First-principles data

With r²SCANh, we obtain for KAl3(SO4)2(OH)6 in #166 a bulk modulus B_0 of 65 GPa.
Calculations on Th3Si2 in P4/mbm with PET-OMat (a learned potential that was trained on PBE), at its own relaxed structure and not DFT's yield an E_f of -0.65 eV/atom. Experiment gives Th3Si2 (P4/mbm) a formation enthalpy of -284.9 kJ/mol (tetragonal, 298 K).
With vdW-DF-cx, we obtain for intermetallic ErPdBi in #216 an E_f of -0.94 eV/atom.
Calculations on B1 RbBr with LDA yield a volume per atom of 37.1 A^3/atom. When RbBr (Fm-3m) is measured, the volume is 40.65 Å³/atom (diffraction).
Calculations on SrBi2O6 in P-31m (on the r2SCAN structure) with HLE17 yield a theoretical smallest valence-to-conduction band separation at the same k-point of 1.94 eV.
With PET-OMat (a learned potential that was trained on PBE), at its own relaxed structure and not DFT's, we obtain for cotunnite-type BaH2 a volume per atom of 18.8 A^3/atom. As measured, it has a volume of 18.54 Å³/atom (diffraction).
With r²SCANh, we obtain for pyrochlore AgSbO3 a theoretical band-gap energy of 1.93 eV. In experiments on it, the optical gap is 2.3 eV (at room temperature, by spectroscopic ellipsometry, on a polished pressed pellet).
Calculations on SrSeO4 in #14 with r²SCAN yield a volume per atom of 14.6 A^3/atom. Experiment gives it a volume of 14.52 Å³/atom (diffraction).
Calculations on pyrite-type OsS2 in Pa-3 with AM05 yield a unit-cell edge length a of 5.591 angstrom. In the lab, OsS2 (Pa-3) shows a = 5.62 Å (erlichmanite (pyrite type), synthetic).
Calculations on tetragonal ErPO4 with HSEsol (remark: 4f levels left out) yield a theoretical band-gap energy of 8.15 eV.
With revPBE, we obtain for Ca3ZrSi2O9 in #14 (remark: of the electrons alone, at long wavelengths) a refraction index of 1.80 and a double refraction of 0.0341. In experiments on it, the refractive index is 1.67 (baghdadite, single crystal, at 589 nm, greatest principal value, natural, about 11% Ti on Zr site).
With GGA-PBE, we obtain for hexagonal La2O2S in #164 a volume per atom of 20.0 A^3/atom. When La2O2S (P-3m1) is measured, the volume is 19.70 Å³/atom (diffraction).
With SCAN, we obtain for KTaO3 in Pm-3m a unit-cell edge length a of 3.978 angstrom. As measured, it has a = 3.989 Å (single crystal).
With HSE06+D3, we obtain for the barium cobalt fluoride BaCoF4 in #36 a theoretical band-gap energy of 5.13 eV.
Calculations on inverse spinel NiFe2O4 in Imma with BEEF-vdW yield a shear modulus (isotropic average) of 62.0 GPa, a polycrystalline elastic modulus E of 165 GPa and an isotropic transverse contraction ratio of 0.333. When NiFe2O4 (Fd-3m) is measured, the Young's modulus is 180 GPa and the Poisson's ratio is 0.327 (polycrystal, 298 K). When NiFe2O4 (trevorite, Fd-3m) is measured, the shear modulus is 71.3 GPa (ultrasonic).
Calculations on spinel CdFe2O4 in #227 with revPBE+D3 yield an E_f of -1.08 eV/atom. In the lab, it shows a formation enthalpy of -1065 kJ/mol (298 K).
Calculations on β-GaS in P63/mmc with r²SCAN+rVV10, Reuss's bound, as under hydrostatic pressure yield a bulk modulus B_0 of 29 GPa. In experiments on it, the bulk modulus is 37 GPa.
With rev-vdW-DF2, we obtain for double perovskite La2MgTiO6 a theoretical band-gap energy of 3.22 eV.
With HSEsol, we obtain for khatyrkite (CuAl2) a volume per atom of 14.4 A^3/atom. Measurements on it find a volume of 14.96 Å³/atom (diffraction).
With GGA-PBE, we obtain for the gold iodide AuI in #138 a unit-cell edge length a of 4.607 angstrom and a c-axis length of 14.729 angstrom. In the lab, it shows a = 4.36 Å (AuI type, tetragonal).
With DD-r²SCANH with spin-orbit coupling, we obtain for marcasite-type RuAs2 in Pnnm (on the r2SCAN structure) a theoretical band-gap energy of 0.80 eV. In the lab, it shows a band gap of 0.8 eV (powder, 300 K, optical reflectance).
Calculations on chalcopyrite ZnSiAs2 with HSEsol yield a theoretical band-gap energy of 1.67 eV. In the lab, it shows a band gap of 1.74 eV (experimental pseudodirect gap quoted from Landolt-Börnstein).
Calculations on CsBa2SnS4Cl in P21/c with MS2 yield a theoretical band-gap energy of 3.09 eV. When CsBa2SnS4Cl (α, monoclinic) is measured, the band gap is 2.6 eV.
With PBE0, we obtain for LaNiO2 in P4/mmm a unit-cell edge length a of 3.974 angstrom and a c-axis length of 3.330 angstrom. Measurements on it find a = 3.958, c = 3.363 Å (infinite-layer tetragonal, 300 K, powder XRD).
With PBE+D3, we obtain for CdI2-type MnI2 (remark: D3 may have made this false) a unit-cell edge length a of 4.064 angstrom and a c-axis length of 6.701 angstrom. Measurements on it find a = 4.16, c = 6.82 Å (CdI2 type).
Calculations on hcp Ho in P63/mmc with r²SCAN+rVV10 yield a volume per atom of 31.1 A^3/atom. Measurements on Ho (P63/mmc) find a volume of 31.12 Å³/atom (diffraction).
Calculations on post-perovskite CaIrO3 with LAK yield a bulk modulus B_0 of 169 GPa. As measured, it has a bulk modulus of 180.2 GPa (powder, in situ x-ray diffraction under pressure).
Calculations on α-Bi2Mo3O12 with r²SCAN+D4 yield a unit-cell edge length a of 7.686 angstrom, a lattice constant b of 11.410 angstrom, a c-axis length of 11.874 angstrom and a beta of 114.84 deg.
Calculations on rhombohedral Bi2Te3 (at the r2SCAN+rVV10 geometry) with RPA yield a cohesive energy of 2.59 eV/atom. Measurements on Bi2Te3 (R-3m) find a cohesive energy of 2.34 eV per atom (heats of formation).
With r²SCAN+rVV10, we obtain for the indium chloride InCl3 in #12 a cohesive energy of 3.11 eV/atom. When it is measured, the cohesive energy is 2.92 eV per atom (heats of formation).
With r²SCAN+D3, we obtain for galenobismutite (PbBi2S4) a C33 of 74.8 GPa, a C44 of 38.9 GPa and a C66 of 22.6 GPa.
With HSE, we obtain for rock-salt LiBr in Fm-3m a bulk modulus B_0 of 27 GPa. Experiment gives LiBr (Fm-3m) a bulk modulus of 23.56 GPa (rocksalt, 298 K, isothermal, from compiled elastic constants).